PET-OMat-S (machine-learned potential) predicts that orthorhombic MnInAl in #69 has a shear modulus (VRH average) of 51.32 GPa and a modulus of elasticity (Hill average) of 128.3 GPa.
rigid-ion Morse (force field) predicts that rhombohedral Mg2SnGeO6 in #146 has a shear modulus (VRH average) of 106.9 GPa, a modulus of elasticity (Hill average) of 272.7 GPa, a C11 of 350.5 GPa, a C12 of 128.2 GPa, a C13 of 131.6 GPa and a C33 of 339.7 GPa.
DFT-PBE predicts that monoclinic In3PAsSb in #8 has a shear modulus (VRH average) of 24.58 GPa, a modulus of elasticity (Hill average) of 62.76 GPa, a VRH Poisson's ratio of 0.277, an empirically predicted hardness HV of 3.712 GPa, a polycrystalline longitudinal elastic wave velocity vl of 3.922 km s⁻¹ and a S-wave velocity of the polycrystalline material of 2.180 km s⁻¹.
PBE+D3(BJ) gives HgCdSTe in P-4m2 a shear modulus (VRH average) of 10.00 GPa, a modulus of elasticity (Hill average) of 28.06 GPa, a C11 of 72.22 GPa, a C12 of 30.08 GPa, a C13 of 42.35 GPa and a C33 of 56.10 GPa.
MACE-MPA-0 (machine-learned potential) gives Sc2GaAlSe6 in R3 a shear modulus (VRH average) of 26.61 GPa, a modulus of elasticity (Hill average) of 67.21 GPa, a C11 of 94.45 GPa, a C12 of 34.63 GPa, a C13 of 23.92 GPa and a C33 of 75.92 GPa.
SevenNet-0 (machine-learned potential) predicts that cubic TiSiO4 in #216 (constrained to the ZrSiO4 lattice) has a shear modulus (VRH average) of 31.31 GPa, a modulus of elasticity (Hill average) of 80.14 GPa, a C11 of 91.85 GPa, a C12 of 45.01 GPa, a C44 of 38.04 GPa and a VRH Poisson's ratio of 0.280.
DFT-PBEsol predicts that trigonal Cu2InGaO4 in #164 (constrained to the Cu2InAlO4 lattice) has a shear modulus (VRH average) of 44.01 GPa, a modulus of elasticity (Hill average) of 122.0 GPa, a C11 of 223.8 GPa, a C12 of 105.5 GPa and a C44 of 18.13 GPa.
PET-OMat-S (machine-learned potential) predicts that trigonal Ag2O in #164 (constrained to the Ag2F lattice) has a shear modulus (VRH average) of 21.63 GPa, a modulus of elasticity (Hill average) of 57.08 GPa, a C11 of 100.1 GPa, a C12 of 45.64 GPa, a C13 of 27.04 GPa and a C33 of 81.23 GPa.
PET-OMat-S (machine-learned potential) gives orthorhombic AgNiP in #62 a shear modulus (VRH average) of 15.25 GPa, a modulus of elasticity (Hill average) of 43.97 GPa, a VRH Poisson's ratio of 0.442, a polycrystalline longitudinal elastic wave velocity vl of 4.331 km s⁻¹, a S-wave velocity of the polycrystalline material of 1.401 km s⁻¹ and a Debye temperature from elastic wave velocities of 196.7 K.
MACE-MPA-0 (machine-learned potential) gives orthorhombic CoFeB in #46 a shear modulus (VRH average) of 150.3 GPa, a modulus of elasticity (Hill average) of 372.9 GPa, a VRH Poisson's ratio of 0.240, a polycrystalline longitudinal elastic wave velocity vl of 7.459 km s⁻¹, a S-wave velocity of the polycrystalline material of 4.360 km s⁻¹ and a Debye temperature from elastic wave velocities of 697.5 K.
PET-OMat-S (machine-learned potential) predicts that PtNi2CuAl2 in P4mm has a shear modulus (VRH average) of 49.59 GPa, a modulus of elasticity (Hill average) of 135.4 GPa, a C11 of 180.5 GPa, a C12 of 157.5 GPa, a C13 of 158.8 GPa and a C33 of 195.0 GPa.
PET-MAD-S 1.6 (machine-learned potential) gives VNbC2 in P4/mmm a shear modulus (VRH average) of 153.0 GPa, a modulus of elasticity (Hill average) of 381.9 GPa, a C11 of 447.3 GPa, a C12 of 216.4 GPa, a C13 of 92.33 GPa and a C33 of 579.9 GPa.
PET-MAD-S 1.6 (machine-learned potential) gives monoclinic Na5LiF6 in #12 a shear modulus (VRH average) of 33.71 GPa and a modulus of elasticity (Hill average) of 84.04 GPa.
MACE-MPA-0 (machine-learned potential) predicts that Hg3Zn5S8 in P3m1 has a shear modulus (VRH average) of 23.79 GPa, a modulus of elasticity (Hill average) of 63.07 GPa, a C11 of 89.66 GPa, a C12 of 46.20 GPa, a C13 of 38.88 GPa and a C33 of 117.4 GPa.
PET-OMat-S (machine-learned potential) gives trigonal ZrAlN2 in #164 a shear modulus (VRH average) of 146.0 GPa, a modulus of elasticity (Hill average) of 359.3 GPa, a C11 of 451.3 GPa, a C12 of 98.21 GPa, a C13 of 63.79 GPa and a C33 of 665.5 GPa.
SevenNet-0 (machine-learned potential) predicts that double perovskite Ba2CoReO6 has a shear modulus (VRH average) of 31.27 GPa, a modulus of elasticity (Hill average) of 85.01 GPa, a VRH Poisson's ratio of 0.359, a polycrystalline longitudinal elastic wave velocity vl of 4.378 km s⁻¹, a S-wave velocity of the polycrystalline material of 2.051 km s⁻¹ and a Debye temperature from elastic wave velocities of 286.9 K.
PET-OMat-S+D3(BJ) (machine-learned potential) predicts that InGa2Sb3 in C222 has a shear modulus (VRH average) of 23.41 GPa, a modulus of elasticity (Hill average) of 60.09 GPa, a VRH Poisson's ratio of 0.283, an empirically predicted hardness HV of 3.535 GPa, a polycrystalline longitudinal elastic wave velocity vl of 3.729 km s⁻¹ and a S-wave velocity of the polycrystalline material of 2.050 km s⁻¹.
PET-MAD-S 1.6 (machine-learned potential) gives tetragonal Cs2NaBiF6 in #123 a shear modulus (VRH average) of 21.65 GPa, a modulus of elasticity (Hill average) of 54.14 GPa, a C11 of 111.0 GPa, a C12 of 20.99 GPa, a C13 of 15.28 GPa and a C33 of 39.83 GPa.
optB88-vdW gives alpha-SnO a shear modulus (VRH average) of 20.37 GPa, a modulus of elasticity (Hill average) of 51.45 GPa, a C11 of 85.03 GPa, a C12 of 76.91 GPa, a C13 of 14.39 GPa and a C33 of 29.37 GPa.
GFN1-xTB (tight binding) predicts that trigonal In3Al3P5As in #156 has a shear modulus (VRH average) of 26.42 GPa, a modulus of elasticity (Hill average) of 70.02 GPa, a C11 of 103.0 GPa, a C12 of 49.46 GPa, a C13 of 41.27 GPa and a C33 of 131.6 GPa.
SevenNet-l3i5 (machine-learned potential) gives cubic AlCoO3 in #221 a shear modulus (VRH average) of 47.82 GPa, a modulus of elasticity (Hill average) of 133.5 GPa, a C11 of 290.8 GPa, a C12 of 175.3 GPa, a C44 of 42.17 GPa and a VRH Poisson's ratio of 0.396.
DFT-r2SCAN predicts that cubic GeTe has a shear modulus (VRH average) of 45.59 GPa, a modulus of elasticity (Hill average) of 106.0 GPa, a C11 of 161.1 GPa, a C12 of -2.08 GPa and a C44 of 30.22 GPa. Experiment gives GeTe (R3m) a shear modulus of 20 GPa (resonant ultrasound spectroscopy at room temperature) and a Young's modulus of 50.9 GPa (resonant ultrasound spectroscopy at room temperature).
PET-MAD-S 1.6 (machine-learned potential) gives rhombohedral ordered MgS0.8Te0.2 in #160 a shear modulus (VRH average) of 19.44 GPa, a modulus of elasticity (Hill average) of 51.89 GPa, a C11 of 84.26 GPa, a C12 of 37.97 GPa, a C13 of 34.14 GPa and a C33 of 89.34 GPa.
PBE+D3(BJ) predicts that pyrite-type PtAs2 has a shear modulus (VRH average) of 90.45 GPa, a modulus of elasticity (Hill average) of 226.5 GPa, a C11 of 319.5 GPa, a C12 of 68.52 GPa, a C44 of 72.48 GPa and a VRH Poisson's ratio of 0.252.